First-principles data

- Fe3Ni4 [I4/mmm]: r²SCAN energy of the cheapest swap of two unlike atoms 0.16 eV
- BAs [P6_3mc]: HSE06 theoretical least direct gap 3.28 eV, theoretical band gap with spin-orbit coupling 1.83 eV [lab value: BAs (cubic (zinc blende), F-43m): band gap = 1.82 eV (single crystal, 300 K, UV-visible absorption); BAs (zinc blende, F-43m): smallest direct gap = 4.12 eV (300 K, spectroscopic ellipsometry)]
- Ta2InC [P6_3/mmc]: r²SCAN density 12.67 g/cm³, energy above competing phases 32 meV/atom, cohesive energy 6.97 eV/atom, states at Fermi level 0.34 per eV per atom
- tetragonal scheelite BiVO4 [I4_1/a], (101) surface plane: r²SCAN surface energy 0.42 J/m2
- Ti4GaGe3Sb3Te [P-4m2]: r²SCAN bulk modulus 88 GPa
- Mg2Ti7O2N7 [I4/mmm], (001) surface plane: r²SCAN (remark: on the TiN side of (001), next to N and Ti) barrier to splitting gaseous H2 in r2SCAN 0.81 eV, barrier to splitting adsorbed H2 in r2SCAN 0.92 eV, transition-state energy for splitting H2 in r2SCAN 0.81 eV, energy of H2's fragments side by side in r2SCAN 0.76 eV
- Ag15Hg(AsO4)(SO4)3Te4 [R3]: r²SCAN formation energy -0.72 eV/atom
- Na2GeO3 [Cmc2_1]: r2SCAN+rVV10 shear modulus 30 GPa, Young's modulus 78 GPa
- KNbTe2 [P6_3/mmc]: r2SCAN+rVV10 bulk modulus 50 GPa
- TlBa2LaHf4O12 [Pm]: G0W0 from r2SCAN theoretical excess of the least direct gap over the band gap by G0W0, before the exciton 0.17 eV
- Pt4Cu3Ga [I4/mmm]: r²SCAN density 15.78 g/cm³, energy above competing phases 9 meV/atom, cohesive energy 5.01 eV/atom, states at Fermi level 0.36 per eV per atom
- Ni5Ge3 [I4/mmm]: r²SCAN magnetic moment 0.00 μB/atom
- Nb5Tl2Te2 [I4/mmm]: r2SCAN+rVV10 mean surface energy of the equilibrium shape 0.61 J/m², share of the equilibrium shape on its main form of face 61 %, flatness of the equilibrium shape 3.16, elongation of the equilibrium shape 1, formation energy of a 5 nm particle -0.039 eV per atom
- CaHf4N6 [Cmcm]: PBEsol magnetic moment 0.00 μB/atom
- NiTa2O6 [P321]: r2SCAN+U (remark: the magnetic order is undecided) magnetic moment 0.07 μB/atom
- KLiY2Ge2S6 [P2_1/m]: r2SCAN+rVV10 formation energy -1.48 eV/atom
- BaIn2GeN4 [I-42m]: r2SCAN+rVV10 volume 15.2 Å³/atom
- Sr9O6N2 [P-31m]: HSE06 theoretical band gap 1.05 eV
- Cd3WN4 [I-42m]: r²SCAN density 7.85 g/cm³, energy above competing phases 76 meV/atom, cohesive energy 3.89 eV/atom
- Sc4TaC3SBr [R3m]: r²SCAN share of the equilibrium shape on its main form of face 61 %, elongation of the equilibrium shape 1, sphericity of the equilibrium shape 0.73, formation energy of a 5 nm particle -1.124 eV per atom
- Sm3Y2Pt2Bi [I-42m]: r²SCAN (remark: 4f moments left out) magnetic moment 0.00 μB/atom
- Cs2BeI4 [P2_1/m], wavelength: 170, thickness: 100, diameter: 30, bias: 2, gap: G0W0, bands: semilocal: a photodiode's simulation (drift-diffusion, with G0W0's gap and AMSET on r2SCAN's bands) photodiode bandwidth 8.82 GHz, quantum efficiency at 170 nm 100 %, bandwidth-efficiency product 8.79 GHz, saturation current density 17809.5 A/cm²
- Mo3AsTe3 [R-3], no spin: r²SCAN formation energy -0.19 eV/atom
- TaMo3Au2 [P2_1/m], (001) surface plane: r²SCAN adsorption energy of whole H2O in r2SCAN -0.25 eV
- Sc2AgZn [P4/mmm]: r²SCAN density 5.70 g/cm³, energy above competing phases -1 meV/atom, cohesive energy 3.44 eV/atom, states at Fermi level 0.65 per eV per atom
- ThTaN3 [R3m]: r²SCAN formation energy -1.58 eV/atom
- Li2Ag8Pb5Mg5S20 [I-4], (120) surface plane: r²SCAN surface energy 0.35 J/m2
- NaTiS4 [C2/c]: r2SCAN+rVV10 volume 22.9 Å³/atom
- Y3Pd [Pnma], (010) surface plane: r²SCAN surface energy 1.10 J/m2
- Ca3As2S6 [P-1]: r²SCAN density-of-states mass of the electrons 1.18 mₑ, density-of-states mass of the holes 0.84 mₑ, electrons' least distance to the next band, among the states near their edge 0.35 eV, electron mass in the lightest direction 0.53 mₑ, electron mass in the heaviest direction 5.09 mₑ, distance from the electrons' edge to the other spin's 0.00 eV
- Sc3RuBr4 [I41/a]: r2SCAN+rVV10 density 4.75 g/cm³, energy above competing phases 172 meV/atom, cohesive energy 4.49 eV/atom, states at Fermi level 0.38 per eV per atom
- FeNiAl2 [P4/mmm]: r²SCAN largest atomic moment 1.75 μB, magnetisation 0.00 T, size of the spin polarisation at Fermi level 0.00 %, lead of parallel spins over the best other order -140 meV per magnetic atom